Computed values

1. Ba3RuO6 (space group P21/c): r2SCAN+rVV10 calculated band gap 0.11 eV
2. MgMo2Si2 (space group P4/mbm), (210) surface: r²SCAN work function 4.20 eV
3. RbK2Pt8 (space group P63/mmc): r²SCAN theoretical density 12.83 g/cm³, decomposition energy ΔEd (compound minus competing phases) 112 meV/atom, cohesive energy of the solid 4.49 eV atom⁻¹, electronic DOS g(EF) 0.46 per eV per atom
4. orthorhombic SbAsS₃ (space group #62), Ge at the As position: the study of a defect (r2SCAN+rVV10, against HSE06's band edges) formation energy of the defect with the Fermi level at mid-gap, under growth conditions that favour it 0.39 eV
5. hexagonal InTa₇Mo₂N₁₀ (space group #187): r2SCAN+rVV10 formation energy per atom -1.15 eV atom⁻¹
6. rhombohedral SrGeSF (space group #166): r²SCAN K0 56 GPa
7. cubic YCu₃Ti₄O₁₂ (space group #204): r2SCAN+U G 108 GPa, Young's modulus (Y) 281 GPa
8. monoclinic KSrPtRuO₆ (space group #11): r²SCAN K0 50 GPa
9. tetragonal TiMo₂Au (space group #123): r²SCAN (remark: the magnetic order is undecided) net magnetization 0.00 μ_B/atom
10. cubic TaGe (space group #198): r²SCAN minimum anti-site pair energy 3.41 eV
11. NH4Mo6S12·3NH3 (space group Pc): r2SCAN+rVV10 theoretical density 3.42 g/cm³, decomposition energy ΔEd (compound minus competing phases) 6 meV/atom, cohesive energy of the solid 4.17 eV atom⁻¹, electronic DOS g(EF) 0.15 per eV per atom
12. hexagonal Ti₄AlPbC₂ (space group #194): r²SCAN net magnetization 0.00 μ_B/atom
13. monoclinic MgAl₂O₄ (space group #13): r²SCAN theoretical density 3.64 g/cm³, decomposition energy ΔEd (compound minus competing phases) 30 meV/atom, cohesive energy of the solid 6.12 eV atom⁻¹ [measured: MgAl2O4 (Fd-3m): cohesive energy 6.101 eV per atom; MgAl2O4 (spinel, Fd-3m): density 3.58 g/cm³]
14. rhombohedral Zr₈O₃N₆ (space group #166): r²SCAN formation energy per atom -2.29 eV atom⁻¹
15. Ti23Te10 (space group C2/m): PBEsol calculated band gap 0.00 eV
16. orthorhombic Sr₅Sb₂As (space group #62): r2SCAN+rVV10 formation energy per atom -1.27 eV atom⁻¹
17. PbTi3O7 (space group P21/m): r²SCAN theoretical density 5.74 g/cm³, decomposition energy ΔEd (compound minus competing phases) -8 meV/atom, cohesive energy of the solid 6.32 eV atom⁻¹ [measured: density 5790 kg/m³ (monoclinic)]
18. Ba2(AsO4)Cl (space group Pbcm): r²SCAN formation energy per atom -2.61 eV atom⁻¹
19. triclinic Sr₁₆Co₇PdMo₈O₄₈ (space group #2): r2SCAN+U decomposition energy ΔEd (compound minus competing phases) 20 meV/atom
20. orthorhombic Nb₃I₇(010) surface (space group #64): r2SCAN+rVV10 ionization potential (IP) 5.29 eV
21. Rh3In5AlTe (space group Fmm2), (100) surface: r²SCAN molecular CO₂ adsorption energy (DFT, r2SCAN) -0.93 eV
22. orthorhombic PdTaO₄ (space group #65): r²SCAN G 76 GPa, Young's modulus (Y) 201 GPa
23. hexagonal Mo₅N₃(202̄3) surface (space group #194): r²SCAN specific surface energy 2.75 J/m2
24. SrTa2O6 (space group Pnma), (201) surface: r²SCAN semilocal EA 2.68 eV, ionisation potential from a semi-local functional 6.47 eV
25. SrYScO4 (space group Pnma): HSE06 calculated band gap 5.27 eV
26. rhombohedral ordered In₀.₅Al₀.₅BO₃ (space group #155): r²SCAN net magnetization 0.00 μ_B/atom
27. Zn6SiCl16 (space group I-43m): HSE06 calculated band gap 5.93 eV
28. Al4CO4 (space group P21): r2SCANh formation energy per atom -2.48 eV atom⁻¹ [measured: Al4CO4 (Cmc21): formation enthalpy -2303 kJ/mol (powder, 298.15 K, vapour pressure measurements)]
29. rhombohedral Tl₄RhNb₃O₁₄ (space group #166): r²SCAN formation energy per atom -1.80 eV atom⁻¹
30. HgFe2O4 (space group Fd-3m): HSE06 calculated band gap 2.44 eV
31. monoclinic ordered K₀.₅Na₀.₅Pb₂BiSe₂S₂ (space group #10): r²SCAN theoretical density 6.47 g/cm³, decomposition energy ΔEd (compound minus competing phases) 17 meV/atom, cohesive energy of the solid 3.25 eV atom⁻¹
32. monoclinic Mg₅Tc₂N₈ (space group #7): r²SCAN formation energy per atom -0.62 eV atom⁻¹